Simulation summary

Within LDA, RbNaS in P4/nmm, No. 129 (under uniaxial strain of +1% in the [001] direction) is found to have an average volume per atom of 25.9 Å³/atom. As measured, unstrained RbNaS (P4/nmm) has a volume of 27.78 Å³/atom (diffraction).
Within PET-OMat-S (machine-learned potential), MgSc$_{2}$In in P4/mmm, No. 123 is found to have an average volume per atom of 22.6 Å³/atom.
Within PET-OMAD-S (machine-learned potential), BaLuIn$_{2}$ in P4/mmm, No. 123 is found to have an average volume per atom of 29.6 Å³/atom.
TaVPd2Al2 in P-4m2 was studied in HSEsol+SOC, where its average volume per atom equals 16.9 Å³/atom.